{"compound": "CdZn3Ge2Si2O12", "space_group": "P1, triclinic", "method": "GGA-PBEsol", "volume per atom [Å³ per atom]": 9.1}
{"compound": "CrNbHfN3", "space_group": "P3m1, trigonal", "method": "MACE-MPA-0 (machine-learned potential)", "volume per atom [Å³ per atom]": 10.2}
{"compound": "NiCoGeSi", "space_group": "P2_1, monoclinic", "method": "GGA-PBE", "volume per atom [Å³ per atom]": 12.1}
{"compound": "Al4GaAs5", "space_group": "Imm2, orthorhombic", "method": "GGA-PBEsol", "volume per atom [Å³ per atom]": 23.0}
{"compound": "cadmium monoxide (CdO)", "space_group": "Fm-3m, cubic", "method": "GGA-PBEsol", "volume per atom [Å³ per atom]": 12.9, "experiment": "volume 12.94 Å³/atom (diffraction)"}
{"compound": "NaInS2", "space_group": "R-3m", "method": "r²SCAN+D4", "volume per atom [Å³ per atom]": 20.7, "experiment": "volume 20.76 Å³/atom (diffraction)"}
{"compound": "Ti2TaNbCo12", "space_group": "I4/mmm", "method": "SevenNet-0 (machine-learned potential)", "volume per atom [Å³ per atom]": 11.8}
{"compound": "TiHfMg2O6", "space_group": "P4/mmm, tetragonal", "method": "RPBE", "volume per atom [Å³ per atom]": 12.7}